First-principles data

Task: estimate the SCAN result for EuGeN2 [P3m1, #156].
Answer: magnetic moment 1.69 Bohr magnetons per atom

Q: What does DFT-PBEsol give for a two-dimensional crystal of CdI2 (biaxially strained in plane by +2%)?
A: The valence band maximum below the vacuum level is 6.43 eV.

Task: estimate the DFT-PBEsol result for D022 Al3Mo (uniaxially strained by +0.8% along [110]).
Answer: unit-cell parameter a 3.791 Å, lattice constant c 8.295 Å, density 4.929 g/cm³, average nearest-neighbor distance ⟨dNN⟩ 2.670 Å, min. Mo–1NN distance 2.670 Å and longest Mo bond length in the first coordination shell 2.809 Å

Task: estimate the PET-MAD-S 1.6 (machine-learned potential) result for Sn2CSi [P-4m2, #115].
Answer: mean atomic volume 21.2 Å^3/atom

Q: What does B3LYP give for GaN?
A: The calculated min. direct gap is 3.381 eV.
In experiments on GaN (P63mc), the band gap is 3.44 eV (2H, direct).

Q: What does DFT-PBEsol give for inverse trirutile Mn2TeO6 [P42/mnm, #136]?
A: The unit-cell parameter a is 4.563 Å, the lattice constant c is 9.082 Å, the density is 5.857 g/cm³, the average nearest-neighbor distance ⟨dNN⟩ is 1.926 Å, the min. Mn–1NN distance is 1.905 Å and the longest Mn bond length in the first coordination shell is 1.948 Å.
Experiment gives Mn2TeO6 (P42/mnm) a = 4.608, c = 9.114 Å (trirutile, powder, X-ray diffraction) and a density of 5.69 g/cm³ (trirutile, powder, 293 K, pycnometry).

Q: What does DFT (LDA) give for Ti3Hg [Pm-3m, #221]?
A: The mean density of states in a window of roughly ±0.2 eV centred on EF is 1.229 states/eV per atom.

Q: What does PET-MAD-S 1.6 (machine-learned potential) give for AlAgPdTi [F-43m, #216]?
A: The formation energy per atom is -0.28 eV atom⁻¹.

Q: What does DFT-PBE give for Rh2LiSi2 [P4/mbm, #127]?
A: The B0 is 166 GPa.

Q: What does PBE0@PBE give for alpha-PbO2-type MgF2?
A: The calculated min. direct gap is 10.07 eV.
Measurements on MgF2 (P42/mnm) find a band gap of 12.4 eV (reflectance).

Task: estimate the DFT-PBE result for Nb5TaC6 [P-6, #174] (ε_biax = -1% in the (0001) plane).
Answer: calculated bandgap 0.00 eV

Q: What does B3LYP give for MoSeTe [P-6m2, #187] (ε_biax = -1% in the (0001) plane)?
A: The calculated bandgap is 1.42 eV.

Task: estimate the DFT-r2SCAN result for Zr2SrBaO6 [Cmcm, #63] (ε_biax = -1.6% in the (001) plane).
Answer: mean atomic volume 14.1 Å^3/atom

Task: estimate the DFT-PBE result for a two-dimensional crystal of PtSSe (biaxially strained in plane by +1%).
Answer: strain energy Es 2.040 meV atom⁻¹ and mean in-plane 2D stress (positive = tensile) 0.974 N/m

Task: estimate the PBE+D3(BJ) result for ZnSe [P6222, #180].
Answer: density 5.868 g/cm³, average nearest-neighbor distance ⟨dNN⟩ 2.487 Å, unit-cell parameter a 3.955 Å, lattice constant c 9.047 Å and mean bond length between the Zn site and its 2 nearest neighbours 2.487 Å
In experiments on ZnSe (F-43m), the density is 5.33 g/cm³.

Task: estimate the r2SCAN+rVV10 result for Ru4CSi3 [R3, #146].
Answer: mean atomic volume 12.5 Å^3/atom

Q: What does DFT-PBEsol give for FeCo2NiB2 [Fmm2] (-3% biaxial strain in the (100) plane)?
A: The longest B bond length in the first coordination shell is 2.155 Å and the strain perpendicular to the (100) plane is 3.596 %.

Q: What does PET-OMat-S (machine-learned potential) give for CoCuAl5 [Cm] (+1% biaxial strain in the (010) plane)?
A: The mean atomic volume is 14.5 Å^3/atom.

Q: What does DFT (LDA) give for TiSiO4 [P-3m1]?
A: The calculated bandgap is 3.07 eV.

Q: What does DFT-PBEsol give for Pd2CoFe [Pmmm, #47]?
A: The mean atomic volume is 12.9 Å^3/atom.

Q: What does PET-MAD-S 1.6+D3(BJ) (machine-learned potential) give for hexagonal CdS (ε_biax = +1.2% in the (0001) plane)?
A: The strain energy Es is 1.963 meV atom⁻¹ and the average in-plane stress (σxx + σyy)/2 (tensile > 0) is 1.048 GPa.

Task: estimate the DFT-PBEsol result for AgNb [Cmmm, #65].
Answer: mean atomic volume 16.8 Å^3/atom

Task: estimate the DFT-r2SCAN result for Zr2HfN3 [P2/m, #10] (ε_biax = +1.5% in the (001) plane).
Answer: mean atomic volume 12.1 Å^3/atom

Task: estimate the DFT-PBE result for HfWN2 [P-6m2] (remark: without LO-TO splitting).
Answer: highest-frequency Γ mode without LO–TO splitting 597 cm^-1

Task: estimate the HSE06@PBE result for Ge3Sn3N8 [R3, #146].
Answer: calculated bandgap 1.82 eV

Task: estimate the PBE+D3(BJ) result for GaAl4P5 [Imm2] (remark: doubtful).
Answer: conduction-band effective mass 0.34 m_e

Q: What does DFT-r2SCAN give for Zn3Ag3Ge2 [Pmm2, #25] (+2.4% equibiaxial strain in (001), other strain components zero)?
A: The calculated bandgap is 0.00 eV.

Task: estimate the DFT (LDA) result for Cd6S2SeTe3 [Cm] (+2% biaxial strain in the (001) plane).
Answer: longest S bond length in the first coordination shell 2.571 Å and strain perpendicular to the (001) plane -2.485 %

Q: What does BLYP give for CuNi3 [R-3m, #166]?
A: The magnetic moment is 0.40 Bohr magnetons per atom.

Task: estimate the DFT-PBE result for AlGa2LuO6 [Cm, #8].
Answer: formation energy per atom -2.56 eV atom⁻¹

Task: estimate the DFT (LDA) result for InNaS [P4/mmm].
Answer: stiffness matrix element C13 -2.14 GPa, stiffness matrix element C33 137.4 GPa, stiffness matrix element C44 8.03 GPa, Poisson's ratio (Hill) 0.254, longitudinal sound velocity vl (polycrystalline) 3.737 km s⁻¹ and transverse sound velocity vt of the polycrystalline aggregate 2.147 km s⁻¹

Task: estimate the MS2 result for AlGa6P2As5 [Cm, #8].
Answer: hole eff. mass (directional harmonic avg.) 0.165 m_e